{"formula": "trigonal CdO8Sc4Sr", "sg": "P-31m", "xc": "MACE-MPA-0 (machine-learned potential)", "formation energy from the elements [eV/atom]": -2.92}
{"formula": "Pb5Sn3", "sg": "P4/mmm", "xc": "MS2", "remark": "doubtful: it includes the strain energy of another functional's geometry", "formation energy from the elements [eV/atom]": 0.01}
{"formula": "tetragonal FeLi2Ni", "sg": "P4mm", "xc": "r2SCAN", "remark": "doubtful: it includes the strain energy of another functional's geometry", "formation energy from the elements [eV/atom]": 0.15}
{"formula": "orthorhombic Ir2Sc2Zn", "sg": "Immm", "xc": "SCAN", "remark": "doubtful: it includes the strain energy of another functional's geometry", "formation energy from the elements [eV/atom]": -0.93}
{"formula": "monoclinic MoS6TaW", "sg": "Cm", "xc": "PET-MAD-S 1.6 (machine-learned potential)", "remark": "doubtful: it includes the strain energy of another functional's geometry", "formation energy from the elements [eV/atom]": -1.06}
{"formula": "CuAg3C4N4S4", "sg": "P1", "xc": "PBEsol", "formation energy from the elements [eV/atom]": 0.24}
{"formula": "monoclinic MoS2Se2Sn", "sg": "C2/m", "xc": "rVV10", "formation energy from the elements [eV/atom]": -0.42}
{"formula": "LaCrO3", "sg": "R-3c", "lab value": "LaCrO3 (Pnma): formation enthalpy -1536 kJ/mol (298.15 K, from solid-state cell emf measured at 875-1175 K)", "xc": "PBEsol", "formation energy from the elements [eV/atom]": -2.90}
{"formula": "tetragonal As3Nb2PSi4V2", "sg": "I4mm", "xc": "r2SCAN+SOC", "formation energy from the elements [eV/atom]": -0.55}
{"formula": "tetragonal Pt3Rh5", "sg": "I-4m2", "xc": "RPA@PBEsol", "remark": "doubtful: it includes the strain energy of another functional's geometry", "formation energy from the elements [eV/atom]": -0.04}
{"formula": "tetragonal GaLa2O2", "sg": "I4/mmm", "xc": "r2SCAN", "formation energy from the elements [eV/atom]": -2.53}
{"formula": "cubic AgCdCr4Se8", "sg": "F-43m", "xc": "PET-OMat-S (machine-learned potential)", "formation energy from the elements [eV/atom]": -0.51}
{"formula": "hexagonal SnYZn", "sg": "P63/mmc", "xc": "TM", "remark": "doubtful: it includes the strain energy of another functional's geometry", "formation energy from the elements [eV/atom]": -0.68}
{"formula": "triclinic Ag2BaSe3SnTe", "sg": "P1", "xc": "SevenNet-0 (machine-learned potential)", "formation energy from the elements [eV/atom]": -0.72}
{"formula": "Ba2AuN", "sg": "R3m", "xc": "r2SCAN", "formation energy from the elements [eV/atom]": -0.71}
{"formula": "rhombohedral BiLaO6Sn2", "sg": "R-3", "xc": "PBEsol", "formation energy from the elements [eV/atom]": -1.67}